alpha-AgGaO2 (R-3m) / BEEF-vdW / B$_0$ 127 GPa [measured: bulk modulus = 172 GPa (delafossite, powder, high-pressure X-ray diffraction)]
InVO$_4$ (indium vanadate) (Cmcm) / B3LYP / B$_0$ 86 GPa [measured: bulk modulus = 69 GPa (powder, synchrotron X-ray diffraction in a diamond-anvil cell)]
NaSi3BO8 (P-1) / rev-vdW-DF2 / B$_0$ 74 GPa [measured: bulk modulus = 69.8 GPa (triclinic feldspar, B ordered in T1o, single crystal, 300 K, high-pressure single-crystal X-ray diffraction)]
scheelite-type PWO (I4$_1$/a) / r²SCANh / B$_0$ 77 GPa [measured: bulk modulus = 66 GPa (powder, equation of state fitted to measured pressure-volume data)]
bcc lithium metal / RPBE / B$_0$ 13 GPa [measured: bulk modulus = 13.3 GPa (single crystal, from single-crystal elastic constants)]
honeycomb lithium iridate / revPBE, Reuss's bound, as under hydrostatic pressure / B$_0$ 107 GPa [measured: bulk modulus = 106 GPa (single crystal, synchrotron single-crystal XRD to 3.8 GPa)]
delafossite palladium cobaltate / PBE+D3 / B$_0$ 215 GPa [measured: bulk modulus = 224 GPa (3-layer polytype, powder, high-pressure XRD to 10 GPa)]
szomolnokite (FeSO$_4$·H$_2$O) / optB88-vdW / B$_0$ 54 GPa [measured: bulk modulus = 45.2 GPa (high-pressure XRD)]
chalcopyrite copper gallium selenide / DFT-r2SCAN / B$_0$ 70 GPa [measured: bulk modulus = 71 GPa (chalcopyrite)]
wurtzite CdS (P63mc) / MS2 / B$_0$ 60 GPa [measured: bulk modulus = 61.5 GPa]
NaCl-type sodium iodide / r²SCAN+D3 / B$_0$ 19 GPa [measured: bulk modulus = 17.9 GPa (4.2 K)]
Gd$_3$Ga$_5$O$_{12}$ (gadolinium gallium garnet) (Ia$\bar{3}$d) / r²SCAN+rVV10 / B$_0$ 179 GPa [measured: bulk modulus = 173.02 GPa (garnet, single crystal, 293 K, Hill average of single-crystal constants, adiabatic, ultrasonic pulse)]